Calculated properties

WC run on MoW2Te2S2Se2, two-dimensional structure finished: E_vac − E_VBM = 5.16 eV
GGA-PBE run on TeO3 (Pnma), (100) surface, 13.2 Å film finished: E_vac − E_VBM = 8.92 eV
PBEsol+D3 run on CdBrI, two-dimensional structure, biaxially strained in-plane by -0.8% (remark: doubtful) finished: E_vac − E_VBM = 6.48 eV
GGA-PBEsol run on rhombohedral ordered Mg0.5Zn0.5O(10-10) surface (R-3m), 5.2 Å thick layer finished: E_vac − E_VBM = 4.08 eV
PBE+D4 run on orthorhombic ordered AlP0.4As0.6(100) surface (Imm2), 4.0 Å thick layer finished: E_vac − E_VBM = 5.96 eV
GGA-PBEsol run on monoclinic Al2B2N3P(010) surface (Cm), 5.4 Å thick layer finished: E_vac − E_VBM = 4.94 eV
HSE run on baddeleyite-type TiO2 (P21/c), (001) surface, 4.9 Å film finished: E_vac − E_VBM = 8.48 eV; vs experiment: TiO2 (P42/mnm): ionisation energy 7.36 eV (single crystal, (001) face, photoelectron spectroscopy)
GGA-PBEsol run on ZrCoBi (F-43m), (110) surface, 11.0 Å film finished: E_vac − E_VBM = 4.05 eV
PBE+D3(BJ) run on trigonal GaAl2B3N3P3(10-10) surface (P31m), 4.8 Å thick layer finished: E_vac − E_VBM = 5.59 eV
GGA-PBEsol run on wurtzite Si0.5Ge0.5(11-20) surface, H-terminated 9.9 Å slab finished: E_vac − E_VBM = 4.60 eV
r²SCAN run on tetragonal scheelite bismuth vanadate(001) surface (I41/a), 8.7 Å thick layer finished: E_vac − E_VBM = 7.43 eV
DFT-LDA run on monoclinic BiSb5Se2Te7 (Cm), two-dimensional structure, 1L (remark: doubtful) finished: E_vac − E_VBM = 5.17 eV
PBEsol+D3 run on InGaSb2 (P3m1), (11-20) surface, 6.8 Å film finished: E_vac − E_VBM = 4.95 eV
GGA-PBE run on ordered TiSTe0.25Se0.75, two-dimensional structure (remark: doubtful) finished: E_vac − E_VBM = 5.62 eV
PBE+D3 run on Ruddlesden-Popper Ba2PbO4 (I4/mmm), (001) surface, 19.9 Å film finished: E_vac − E_VBM = 4.02 eV
GGA-PBEsol run on Bi2O3 (R-3c), (0001) surface, 9.2 Å film finished: E_vac − E_VBM = 4.00 eV
revPBE run on trigonal ordered CdSe0.5Te0.5(11-20) surface (P3m1), 9.1 Å thick layer finished: E_vac − E_VBM = 5.55 eV
r²SCAN run on trigonal SnLi2N2(11-20) surface (P-3m1), 4.9 Å thick layer finished: E_vac − E_VBM = 4.42 eV
DFT-LDA run on orthorhombic In2ScN3(100) surface (Cmc21), 16.0 Å thick layer finished: E_vac − E_VBM = 5.76 eV
optB88-vdW run on In3Se2S (Cm), sheet, 2 layers (remark: doubtful) finished: E_vac − E_VBM = 5.81 eV
DFT-LDA run on ordered Mo0.75W0.25S2, two-dimensional structure finished: E_vac − E_VBM = 6.10 eV
HSE run on InGaS2, sheet (remark: doubtful) finished: E_vac − E_VBM = 6.92 eV
TPSS run on ordered W0.5Mo0.5O2, two-dimensional structure finished: E_vac − E_VBM = 6.56 eV
PBE+D3 run on rhombohedral ordered In0.5Ga0.5P0.5Sb0.5(11-20) surface (R3m), 4.3 Å thick layer finished: E_vac − E_VBM = 5.27 eV